| Formula | Symmetry | Case | Method | Remark | ε<sub>∞</sub> | expt. |
|---|---|---|---|---|---|---|
| tetragonal KN<sub>3</sub> | - | - | revPBE+D3 | - | 2.47 | electronic permittivity = 2.3 |
| 7M-Ca<sub>2</sub>Ta<sub>2</sub>O<sub>7</sub> | - | - | DFT-PBEsol | - | 4.72 | - |
| AlSb | - | - | r²SCANh | - | 9.68 | electronic permittivity = 10.24 (cubic) |
| cubic SrF<sub>2</sub> | - | at the r²SCAN equilibrium geometry | DFT-PBEsol | on the structure from r²SCAN | 2.27 | electronic permittivity = 2.07 (fluorite) |
| mullite-type BiMn<sub>2</sub>O<sub>5</sub> | - | r2SCAN+rVV10 optimized structure | DFT-HSE06 | on the structure from r²SCAN+rVV10 | 6.38 | - |
| 2H-GaS | - | - | r²SCANh | - | 5.35 | electronic permittivity = 6.54 (beta, hexagonal layered, single crystal, in the basal plane, 300 K, refractive index dispersion from transmission and reflection) |
| tremolite Ca<sub>2</sub>Mg<sub>5</sub>Si<sub>8</sub>O<sub>22</sub>(OH)<sub>2</sub> | - | - | r²SCANh | - | 2.57 | - |
| chalcopyrite AgGaS<sub>2</sub> | - | - | PBE0 | - | 5.61 | electronic permittivity = 5.7 (chalcopyrite) |
| CdIn2S4 | Fd-3m | - | RPBE | - | 7.19 | electronic permittivity = 6.5 |
| magnesite (MgCO3) | R-3c | - | revPBE+D3 | - | 2.76 | - |
| NaCl-type CaSe | - | r2SCAN+rVV10 optimized structure | DFT-r2SCAN | - | 5.11 | electronic permittivity = 5.04 (rock-salt) |
| fluorite-type SrCl<sub>2</sub> | Fm-3m | - | PBE+D3 | - | 2.93 | electronic permittivity = 2.72 (fluorite, low temperature) |
| orthorhombic GeS | Pnma | - | r²SCAN+D3 | D3 may have made this false | 9.96 | electronic permittivity = 14.8 (along c) |
| rock salt NiO | - | - | B3LYP | - | 5.57 | electronic permittivity = 5.4 |
| NaClO<sub>3</sub> | P2<sub>1</sub>3 | - | revPBE+D3 | - | 2.35 | electronic permittivity = 2.26 (square of refractive index, labelled sodium D line) |
| orthorhombic perovskite SmScO<sub>3</sub> | - | - | PBE+D3 | - | 4.83 | - |
| Be3Al2Si6O18 | P6/mcc | - | revPBE+D3 | - | 2.52 | - |
| chalcopyrite ZnSiAs<sub>2</sub> | - | - | DFT-HSE06 | - | 10.3 | electronic permittivity = 10.475 (along c) |
| Ge | - | - | HSEsol | - | 15.4 | electronic permittivity = 16 (cubic) |
| Ba3Sr2Ti5O15 | C2/m | - | DFT-PBE | - | 6.55 | - |
| bixbyite In<sub>2</sub>O<sub>3</sub> | Ia-3 | at the r²SCAN equilibrium geometry | DFT-PBEsol | on the structure from r²SCAN | 4.91 | electronic permittivity = 4.5 |
| CaTe<sub>2</sub>O<sub>5</sub> | P2<sub>1</sub>/c | - | HSE06+D3 | - | 3.50 | - |
| pyrite FeS2 | Pa-3 | on the r2SCAN+D4 structure | DFT-r2SCAN | - | 15.1 | electronic permittivity = 21.32 (infrared reflectivity oscillator fit) |
| KCl | - | - | r²SCAN+D3 | - | 2.27 | electronic permittivity = 2.13 (NaCl structure, square of refractive index) |
| CaWO4 | I41/a | - | DFT (LDA) | - | 4.08 | electronic permittivity = 3.65 (scheelite, in the basal plane) |
| perovskite KCoF3 | Pm-3m | - | revPBE+D3 | - | 2.92 | electronic permittivity = 2.25 (cubic perovskite) |
| B1 LiH | - | - | HSEsol | - | 4.11 | electronic permittivity = 3.6 (NaCl type, infrared reflectivity oscillator fit) |
| Y<sub>3</sub>Ga<sub>5</sub>O<sub>12</sub> garnet | - | - | revPBE+D3 | - | 4.14 | electronic permittivity = 3.72 (garnet) |
| baryte (BaSO<sub>4</sub>) | - | - | DFT-PBE | - | 2.81 | - |
| zinc blende AlP | F-43m | - | r²SCAN+D3 | - | 7.31 | electronic permittivity = 7.54 |
| hexagonal perovskite Ba<sub>5</sub>Nb<sub>4</sub>O<sub>15</sub> | - | r2SCAN+rVV10 optimized structure | DFT-r2SCAN | - | 4.67 | - |
| monoclinic Ga<sub>2</sub>O<sub>3</sub> | - | - | DFT-HSE06 | - | 3.58 | electronic permittivity = 3.57 (β) |